DFT results

Q: What does DFT-r2SCAN give for Sn3C5 (space group P-43m)?
A: The atomic volume is 13.0 Å³/atom.

Task: estimate the BEEF-vdW result for ZnAl2SnN4 (space group I-42m).
Answer: atomic volume 12.3 Å³/atom

Q: What does PET-MAD-S 1.6 (machine-learned potential) give for TiPtCu₄ (space group No. 216)?
A: The atomic volume is 12.7 Å³/atom.

Task: estimate the DFT (LDA) result for Te (space group P3121) (at 1.5 GPa).
Answer: atomic volume 30.1 Å³/atom
In experiments on Te (P3121) at ambient pressure, the volume is 33.99 Å³/atom (diffraction).

Task: estimate the DFT-PBEsol result for Pb₄CGe₃ (space group No. 115) (-3% isotropic strain within the (001) plane).
Answer: atomic volume 27.3 Å³/atom

Q: What does DFT-r2SCAN give for K₂CaSn₂S₄ (space group No. 12)?
A: The atomic volume is 30.9 Å³/atom.

Q: What does MS0 give for Nb3Mo2Ru (space group P4/mmm)?
A: The atomic volume is 16.3 Å³/atom.

Task: estimate the HSE06+D3 result for GaBrI2 (space group Cm).
Answer: atomic volume 40.7 Å³/atom

Task: estimate the MACE-MPA-0 (machine-learned potential) result for BaSrPt2Ge6 (space group Amm2).
Answer: atomic volume 21.7 Å³/atom

Q: What does DFT-r2SCAN give for Zr₂N₂O (space group No. 139) (+0.8% isotropic strain within the (001) plane)?
A: The atomic volume is 18.0 Å³/atom.

Q: What does DFT-PBEsol give for CaYIr₂Ga (space group No. 44)?
A: The atomic volume is 19.7 Å³/atom.

Task: estimate the optB86b-vdW result for NiGaO₃ (space group No. 194).
Answer: atomic volume 10.0 Å³/atom